Simulation summary

GaAlS<sub>3</sub> in Cc | PET-OMat-S (machine-learned potential) | energy of formation: -0.87 eV per atom
YGe<sub>3</sub> in Pm-3m | TM (remark: doubtful) | mean Fermi velocity: 7.408 10⁵ m/s
NiPdZn2As2 in P-4m2 | PBEsol | lowest optical phonon at the zone centre (negative if imaginary): 70.46 cm⁻¹
In3BN2P2 in P-4m2 | HSE06 (remark: without LO-TO splitting) | top optical phonon: 665 cm⁻¹
NaTaSe<sub>2</sub> in P-6m2 | optB88-vdW | calculated smallest direct gap: 1.296 eV
TiCoAl in I4mm, uniaxial strain ∥ [001]: -0.5% | PBEsol | volume: 13.2 Å³ per atom
InAlSe<sub>2</sub> in C2/m | r2SCAN (remark: without LO-TO splitting) | top optical phonon: 445 cm⁻¹
Ba<sub>2</sub>AuP in Fm-3m | PBEsol | lowest optical phonon at the zone centre (negative if imaginary): 63.61 cm⁻¹ | birefringence (extraordinary less ordinary index): 0.000
CaLa<sub>2</sub>Pd<sub>3</sub> in P4/mmm | r2SCAN+SOC | density of states within about 0.4 eV of the Fermi level: 0.567 states/eV per atom
C15 Cr<sub>2</sub>Zr | HSE06 | volume: 14.7 Å³ per atom [observed: volume = 15.65 Å³/atom (diffraction)]
Heusler TiRu2Sn in Fm-3m | r2SCAN+SOC (remark: doubtful: the gap is so narrow that the bands may be crossed or inverted) | calculated smallest direct gap: 0.224 eV
ScMo<sub>5</sub> in P4/mmm | r2SCAN | resistivity times mean free path, ρλ (along c): 20.06 10⁻¹⁶ Ω m²